DFT results

When ZnHf2O5 (Cmc21) is calculated with r2SCAN, the calculated least direct gap is 4.32 eV.
We ran r2SCAN on InTa3N6 (Ibca) and found that its calculated least direct gap is 1.76 eV.
When Bi2WO7 (Pca21) is calculated with r²SCAN+rVV10, the calculated least direct gap is 2.17 eV.
We ran r²SCAN+rVV10 on GeS2 (germanium disulfide) (C2/c) and found that its calculated least direct gap is 2.15 eV.
We ran HSE06 on Ga2SbAs (Pna21) and found that its calculated least direct gap is 1.07 eV. In experiments on GaAs0.5Sb0.5 (alloy, F-43m), the band gap is 0.81 eV.
When SnGeO4 (P2/c) is calculated with r²SCAN+rVV10, the calculated least direct gap is 2.36 eV.
We ran r2SCAN on Lu2RuO6 (P212121) and found that its calculated least direct gap is 0.23 eV.
We ran r²SCAN+rVV10 on Ta2NO7 (P-1) and found that its calculated least direct gap is 2.29 eV.
When SnO (tin monoxide) (Pmn21) is calculated with HSE06, the calculated least direct gap is 2.77 eV. As measured, SnO (P4/nmm) has a smallest direct gap of 2.5 eV.
We ran r²SCAN+U+rVV10 on NiFe2Cl6 (P2/m) and found that its calculated least direct gap is 1.57 eV.
We ran HSE06 on YScB2O6 (P-1) and found that its calculated least direct gap is 6.55 eV.
When CrMoF6 (R-3) is calculated with r²SCAN+U, the calculated least direct gap is 3.82 eV.
When MgTa2O4 (Pnnm) (no spin) is calculated with r2SCAN, the calculated least direct gap is 1.98 eV.
When MoH2F8 (P1) is calculated with HSE06, the calculated least direct gap is 5.40 eV.
We ran HSE06 on La2MoO6 (I-42m) and found that its calculated least direct gap is 5.15 eV and its calculated band gap with spin-orbit coupling is 5.00 eV. Experiment gives it a band gap of 3.65 eV (powder, absorption edge from reflection spectrum).
We ran r2SCAN on AuScGeO5 (Cm) and found that its calculated least direct gap is 1.77 eV.